PET-OMat-S (machine-learned potential) gives ZrTaTi₂Si₄ (Pmmm, orthorhombic) (remark: without LO-TO splitting) a top optical phonon of 385 cm⁻¹. PET-OMat-S (machine-learned potential) predicts that ZrMnC (I4̄m2, tetragonal) (remark: without LO-TO splitting) has a top optical phonon of 703 cm⁻¹. PET-OMat-S+D3(BJ) (machine-learned potential) predicts that WMoS₄ (P6̄m2, hexagonal) (remark: without LO-TO splitting) has a top optical phonon of 460 cm⁻¹. DFT (PBE) gives ScSb (Fm-3m) (on the lattice of ScBi) (remark: without LO-TO splitting) a top optical phonon of 176 cm⁻¹. PET-OMat-S (machine-learned potential) gives HfRuN₂ (P4/mmm, tetragonal) (remark: without LO-TO splitting) a top optical phonon of 492 cm⁻¹. MACE-MPA-0 (machine-learned potential) predicts that MgB2 (P6/mmm) (on the lattice of AlB2) (remark: without LO-TO splitting) has a top optical phonon of 763 cm⁻¹. SevenNet-0 (machine-learned potential) gives Pb2TiNbO6 (P4/mmm) (remark: without LO-TO splitting) a top optical phonon of 463 cm⁻¹. DFT (PBEsol) predicts that hexagonal diamond silicon (remark: without LO-TO splitting) has a top optical phonon of 504 cm⁻¹. As measured, it has a highest zone-centre phonon of 516 cm⁻¹ (4-layer polytype, powder, Raman at room temperature).